Calculated properties

Calculations on Cu1 In1 O8 W2 in C2/c, no. 15 (+1.2% biaxial strain parallel to (100)) with DFT (PBEsol) (remark: doubtful) yield an effective mass of electrons of 1.57 m_0.
Calculations on Bi1 Ga1 Ge2 Te5 in P3m1, no. 156 with DFT-LDA yield a formation energy per atom of -0.12 eV/atom.
Calculations on C1 Ge1 Pb4 in P3m1, no. 156 with optB88-vdW yield a DOS within ~0.2 eV of E<sub>F</sub> of 0.436 states/eV per atom.
Calculations on Hf1 Se1 Te1 in P-6m2, no. 187 with r²SCAN+rVV10 yield a DOS within ~0.2 eV of E<sub>F</sub> of 0.233 states/eV per atom.
Calculations on Ag6InSi in P4/mmm (+1.5% biaxial strain in the (001) plane) with DFT (PBE) yield a V/N of 18.3 A^3/atom.
Calculations on Mg2 O6 Si1 Ti1 in R3, no. 146 with MACE-MPA-0 (machine-learned potential) yield a lowest zone-center optical phonon frequency (negative if imaginary) of 218.1 cm-1.
With rVV10, we obtain for S3 Zr1 in P2<sub>1</sub>/m, no. 11 (-2% biaxial strain parallel to (001)) a strain energy per atom of 7.706 meV per atom and a mean biaxial stress (tension positive) of -2.980 GPa.
With DFT (PBEsol), we obtain for TaMn<sub>2</sub> Laves phase a total magnetic moment per atom of 0.09 Bohr magnetons per atom.
Calculations on Pt4GeV in P-6m2 (+1.2% biaxial strain in the (0001) plane) with MACE-MPA-0 (machine-learned potential) yield a strain energy per atom of 4.501 meV per atom and a mean biaxial stress (tension positive) of 3.857 GPa.
Experimentally, YTe (Fm-3m) has a bulk modulus of 67 GPa (powder, high-pressure energy-dispersive XRD). With DFT (r2SCAN), we obtain for rock-salt YTe an incompressibility of 66 GPa.
When O3 Sr1 Ti1 (Pm-3m) is measured, the electronic permittivity is 6.2 (square of refractive index). When O3 Sr1 Ti1 (cubic, Pm-3m) is measured, the refractive index is 2.41 (mean index). Calculations on O3 Sr1 Ti1 in Amm2, no. 38 with DFT (PBE) yield a lowest zone-center optical phonon frequency (negative if imaginary) of -45.10 cm-1, an average high-frequency dielectric constant of 5.910 and a long-wavelength index of refraction (isotropic average) of 2.431.
With MACE-MPA-0 (machine-learned potential), we obtain for O2 Pb1 Sr1 in P4/mmm, no. 123 a formation energy per atom of -1.99 eV/atom.